Measurements on Ti2GaC (P63/mmc) find a = 3.07, c = 13.52 Å (MAX phase). Within PBEsol, MAX-phase Ti$_{2}$GaC is found to have a lattice constant a of 3.045 Å, a lattice constant c of 13.29 Å, a density of 5.521 g/cm³ and a mean distance to the nearest neighbour of 2.271 Å.
Within PBE, GeSi$_{3}$C$_{6}$ (Cm) is found to have a volume of 9.9 Å³ per atom.
Within PBEsol, HfWN2 (P-6m2) is found to have a formation energy of -1.00 eV per atom.
Within PBE, hexagonal-diamond Ge (P63/mmc) is found to have an energy relative to the P43212 structure of -124.2 meV/atom.
Within PET-OMAD-S (machine-learned potential), Pt$_{2}$Pb$_{7}$Sn (Cm) (-0.5% (001) biaxial strain) is found to have a volume of 26.4 Å³ per atom.
CrB-type ThRh was studied in r2SCAN, where its transverse speed of sound in a polycrystal equals 1.357 km/s and its elastic Debye temperature equals 160.6 K.
Within PBE, Hf$_{3}$TiSi$_{4}$ (Cmmm) is found to have a computed band gap of 0.00 eV.
Within PBE, Ba3CdF8 (Pm-3m) is found to have a static dielectric constant of 11.4.
Nb2CGa MAX phase (P63/mmc) was studied in r2SCAN, where its volume equals 14.4 Å³ per atom.
As measured, unstrained GaN (wurtzite, P63mc) has a hole mass of 0.8 m_e. α-gallium mononitride (+2% (0001) biaxial strain) was studied in LDA, where its hole mass (harmonic mean over directions) equals 0.369 m_e, its energy relative to the unstrained cell equals 11.70 meV/atom and its mean in-plane stress, positive in tension equals 8.080 GPa.
ferroelectric LiTaO3 (R3c) (+0.75% uniaxial strain along [11-20]) was studied in r2SCAN (remark: without LO-TO splitting), where its highest zone-center phonon frequency equals 916 cm⁻¹.
MgHgZnTe$_{3}$ (P3m1) (-1.5% (0001) biaxial strain) was studied in LDA, where its volume equals 30.1 Å³ per atom.
Within WC, Fe$_{2}$Ni (I4/mmm) (external pressure of 4.5 GPa) is found to have a density of states within about 0.2 eV of the Fermi level of 0.754 states/eV per atom, a mean Fermi velocity of 3.755 10⁵ m/s, a spin polarisation near the Fermi level of -23.16 % and a largest spin moment on one atom of 2.443 μB.
Within r2SCAN+D4, δ-MgB$_{2}$H$_{8}$ (-0.5% (100) biaxial strain) is found to have a volume of 8.3 Å³ per atom.
Zn4SSe2Te (P3m1) was studied in PBE0, where its computed smallest direct gap equals 2.039 eV.
defect chalcopyrite CdAl$_{2}$Te$_{4}$ ((001) in-plane biaxial strain of +3%, no out-of-plane cell relaxation) was studied in r2SCAN+rVV10, where its mean electron effective mass equals 0.23 electron masses.
When unstrained GeTe (Fm-3m) is measured, the volume is 26.81 Å³/atom (diffraction). Within PET-OMat-S (machine-learned potential), rhombohedral germanium(II) telluride (+1.5% (0001) biaxial strain) is found to have a volume of 28.7 Å³ per atom.
Within PBE, B2 AlPd (Pm-3m) (ε = +1.6% along [110], all other strain components zero) (remark: without LO-TO splitting) is found to have a highest zone-center phonon frequency of 226 cm⁻¹.
A 2D sheet of gallium monotelluride (GaTe) was studied in PBE, where its ionization potential equals 5.29 eV.
InGa$_{2}$N$_{3}$ (P6$_{3}$mc) was studied in GFN1-xTB (tight binding), where its volume equals 14.3 Å³ per atom.
PbSnBr$_{2}$I$_{2}$ (Pm) (+2.4% (001) biaxial strain) was studied in rev-vdW-DF2, where its mean electron effective mass equals 0.43 electron masses.
When TmAu2In (Fm-3m) is measured, the volume is 20.14 Å³/atom (diffraction). Within PBEsol, Heusler TmAu$_{2}$In is found to have a volume of 20.4 Å³ per atom.
In4Al2N3As3 (Cm) was studied in SevenNet-l3i5 (machine-learned potential), where its formation energy equals -0.11 eV per atom.
ZrWN$_{2}$ (P-6m2) was studied in PBE, where its volume equals 11.2 Å³ per atom.